Simulation summary

In the lab, AlN (wurtzite, P63mc) shows an electron affinity of 1.9 eV (298 K). We ran PBE+D3 on the (11-20) surface plane of AlN (aluminium nitride) (slab thickness = 6.3 Å) and found that its electron affinity is 2.95 eV. As measured, MoO3 (Pnma) has a volume of 12.69 Å³/atom (diffraction). When α-molybdic oxide (Pnma, orthorhombic) is calculated with optB88-vdW, the volume is 12.8 Å³ per atom.